- monoclinic AsGeLiO5 (#12), temperature: 300: HSE06 hybrid DFT HSE06 κph(300 K) along the crystallographic c axis from the Peierls–Boltzmann equation 1.31 W m⁻¹ K⁻¹
- 3R-CuInO2, temperature: 300, grain: 50: HSE06 hybrid DFT HSE06 κph(300 K) along the crystallographic c axis from the Peierls–Boltzmann equation 42.06 W m⁻¹ K⁻¹, fraction of bulk lattice thermal conductivity retained at a grain size of 50 nm at 300 K (HSE06) 32 %
- CoBO3 (R-3c), temperature: 300: HSE06 hybrid DFT HSE06 κph(300 K) along the crystallographic c axis from the Peierls–Boltzmann equation 66.18 W m⁻¹ K⁻¹
- famatinite-type In0.25Ga0.75N, temperature: 300: HSE06 hybrid DFT HSE06 κph(300 K) along the crystallographic c axis from the Peierls–Boltzmann equation 85.67 W m⁻¹ K⁻¹ [expt.: In0.25Ga0.75N (alloy, P63mc): thermal conductivity = 2.8 W/(m K) (film, 608 nm, 295 K, time-domain thermoreflectance)]
- Zn2SeS (P-4m2), temperature: 300: HSE06 hybrid DFT HSE06 κph(300 K) along the crystallographic c axis from the Peierls–Boltzmann equation 16.53 W m⁻¹ K⁻¹, ΔκL/κL from natural to isotopically pure composition (HSE06, 300 K) 5.0 %
- Be2BPN4 (I-4), temperature: 300: HSE06 hybrid DFT HSE06 κph(300 K) along the crystallographic c axis from the Peierls–Boltzmann equation 314.64 W m⁻¹ K⁻¹
- irarsite (IrAsS) (P213), temperature: 300: HSE06 hybrid DFT HSE06 κph(300 K) along the crystallographic c axis from the Peierls–Boltzmann equation 46.33 W m⁻¹ K⁻¹
- anatase HfO2, temperature: 300, grain: 20: HSE06 hybrid DFT HSE06 κph(300 K) along the crystallographic c axis from the Peierls–Boltzmann equation 10.23 W m⁻¹ K⁻¹ [expt.: HfO2 (phase not stated): thermal conductivity = 1.14 W/(m K) (298 to 698 K)]
- ZnGaRhO4 (Imma), temperature: 300: HSE06 hybrid DFT HSE06 κph(300 K) along the crystallographic c axis from the Peierls–Boltzmann equation 34.69 W m⁻¹ K⁻¹
- Si2ON2 (Cmc21), temperature: 300: HSE06 hybrid DFT HSE06 κph(300 K) along the crystallographic c axis from the Peierls–Boltzmann equation 98.92 W m⁻¹ K⁻¹
- orthorhombic CsTe3YZn (#63), temperature: 300: HSE06 hybrid DFT HSE06 κph(300 K) along the crystallographic c axis from the Peierls–Boltzmann equation 0.80 W m⁻¹ K⁻¹
- tetragonal ordered Hg0.5Zn0.5SnP2 (#82), temperature: 300: HSE06 hybrid DFT HSE06 κph(300 K) along the crystallographic c axis from the Peierls–Boltzmann equation 8.61 W m⁻¹ K⁻¹
- rhombohedral O3RbTa (#148), temperature: 300: HSE06 hybrid DFT HSE06 κph(300 K) along the crystallographic c axis from the Peierls–Boltzmann equation 1.28 W m⁻¹ K⁻¹
- monoclinic B4BeS7 (#5), temperature: 300: HSE06 hybrid DFT HSE06 κph(300 K) along the crystallographic c axis from the Peierls–Boltzmann equation 49.95 W m⁻¹ K⁻¹
- BaPbLa2Ga2O8 (P21), temperature: 300: HSE06 hybrid DFT HSE06 κph(300 K) along the crystallographic c axis from the Peierls–Boltzmann equation 1.69 W m⁻¹ K⁻¹
- monoclinic GeO5Sm2 (#14), temperature: 300: HSE06 hybrid DFT HSE06 κph(300 K) along the crystallographic c axis from the Peierls–Boltzmann equation 2.52 W m⁻¹ K⁻¹